Computed values

CrN [Pm-3n] | r²SCAN | largest atomic moment: 2.08 μB | magnetisation: 0.00 T | size of the spin polarisation at Fermi level: 0.0 % | lead of parallel spins over the best other order: -39 meV per magnetic atom [measured: CrN (orthorhombic, Pnma): ordered moment 2.4 μB (for Cr)]
ordered Mg2.5Zn0.5As2 [P3m1] | r2SCAN+rVV10 | theoretical least direct gap: 1.29 eV
NaAg3O2 [Ibam] | HSE06 | theoretical band gap: 1.78 eV
Cs2MgGe4 [F-43m] | HSE06 | theoretical least direct gap: 1.73 eV
SrCuMnF7 [C2/c] | r²SCAN | volume: 14.3 Å³/atom
MnBO3 [R-3] | PBE | volume: 9.1 Å³/atom
Cs2O [Pa-3] | PBE | formation energy: -0.89 eV/atom [measured: Cs2O (R-3m): formation enthalpy -82.1 kcal/mol, or -1.19 eV/atom (298 K)]
Sr2CoO3F [C2221] | r²SCAN | magnetic moment: 0.00 μB/atom
Ba6Ho3AlO12 [P2/c] | HSE06 | volume: 16.6 Å³/atom
CoF3 [C2/c] | r2SCANh | largest atomic moment: 3.12 μB | magnetisation: 0.00 T | lead of parallel spins over the best other order: -130 meV per magnetic atom [measured: CoF3 (rhombohedral VF3 type, R-3c): ordered moment 4.4 μB (for Co, neutron diffraction)]
YbFe4Ge2 [P42/mnm] | the Hubbard-I limit (on PBEsol, with multiplets scaled to measurement) | f ion's valence in the Hubbard-I limit: 3 | energy to bring an electron from the filled bands into the f shell, in the Hubbard-I limit: 0.6 eV
TlLu3Sc4O12 [Pm] | HSE06 | theoretical band gap: 3.90 eV
TlLuS2 [P-3m1] | HSE06 | theoretical band gap: 1.12 eV
cryolite-type Na3YCl6 [P21/c] | PBE | formation energy: -2.05 eV/atom
GdFeNi4 [P-6m2] | r²SCAN | formation energy: -0.21 eV/atom
CaCO3 [C2/c] | r²SCAN | volume: 12.4 Å³/atom [measured: CaCO3 (R-3c): volume 12.26 Å³/atom (diffraction)]
ZnSnF6 [R-3] | r2SCAN+U | theoretical band gap: 4.65 eV
Ac3BiO6 [P3m1] | r²SCAN | theoretical least direct gap: 3.56 eV
LuAgS2 [R-3m] | r²SCAN | volume: 20.7 Å³/atom
MnNi6Ge6 [P6/mmm] | r²SCAN | volume: 13.0 Å³/atom
LiSiON [P3m1] | HSE06 | theoretical band gap: 5.99 eV
CrWO4 [Cmmm] | r2SCAN+U | formation energy: -2.26 eV/atom
NaCdSb [Pnma] | HSEsol | formation energy: -0.40 eV/atom
Pd2CdAs [Cmcm] | r²SCAN | bulk modulus: 119 GPa